First-principles data

NaNbO3 (space group R3c, No. 161) by PBE (remark: doubtful: it includes the strain energy of another functional's geometry) => ΔE relative to Pm-3m -25.65 meV per atom
CoAgCu4 (space group Cm) by PET-OMat-S (machine-learned potential) => arithmetic mean of the Voigt and Reuss shear moduli 42.28 GPa, Hill Young's modulus EH 114.7 GPa, polycrystalline Poisson's ratio ν (Hill average) 0.356, aggregate compressional wave velocity VP 4.541 km s⁻¹, transverse wave speed cT in a polycrystalline solid 2.146 km s⁻¹, θD from elastic constants 308.2 K
Ta4Co6AgCu (space group Cm, No. 8) by PBEsol => a 8.370 angstrom, lattice parameter b 4.818 angstrom, lattice parameter c 7.703 angstrom, theoretical density 13.35 g/cc, average nearest-neighbor distance 2.451 angstrom, cell angle beta (conventional cell) 90.31 deg
ordered NiGe0.5Si0.5 (space group P21/m, No. 11) by r²SCAN => N(E) within ~0.2 eV of EF 0.274 states/eV per atom
MgPdO2 (space group R-3m, No. 166), in the unit cell of MgNiO2 by MACE-MPA-0 (machine-learned potential) (remark: without LO-TO splitting) => highest phonon wavenumber at q = 0 (without LO–TO splitting) 511 cm⁻¹
K3Bi2 (space group C2/c) by PBEsol => d_avg (K site to first-shell neighbours) 3.828 angstrom
ordered Sn0.2Si0.8C (space group P3m1, No. 156) by PBE => elastic tensor component C13 54.47 GPa, elastic tensor component C33 476.3 GPa, elastic tensor component C44 121.8 GPa
CdZrO3 (space group R3c) by PBEsol (remark: without LO-TO splitting) => highest phonon wavenumber at q = 0 (without LO–TO splitting) 743 cm⁻¹
ordered Hf0.5Zr0.5Si2 (space group Amm2, No. 38) by MACE-MPA-0 (machine-learned potential) => frequency of the lowest Γ-point optical mode (negative values denote imaginary frequencies) 118.6 cm⁻¹
α-quartz SiO2 (space group P3121), +1.5% biaxial strain in the (0001) plane by Tersoff (force field) => mean atomic volume 13.9 Å³ per atom; vs lab value: unstrained SiO2 (P3221): volume = 13.03 Å³/atom (diffraction)
WMoS2Se2 (space group P-6m2, No. 187), (0001) biaxial strain, ε = +1.2% by MACE-MPA-0+D3(BJ) (machine-learned potential) => mean atomic volume 19.6 Å³ per atom
Pb3ZrHf2O9 (space group P4mm, No. 99) by MACE-MPA-0 (machine-learned potential) (remark: doubtful: it includes the strain energy of another functional's geometry) => heat of formation -2.67 eV per atom